Calculated properties

When ordered W$_{0.75}$Mo$_{0.25}$S$_{0.5}$Se$_{1.5}$ (space group Pm, no. 6) (uniaxial strain ε = -1.5% along [010]) is calculated with LDA, the volume is 19.0 Å³ per atom. In experiments on MoN (P63mc), the volume is 10.01 Å³/atom (diffraction). We ran PBEsol on delta-MoN (space group P63mc) and found that its volume is 9.8 Å³ per atom.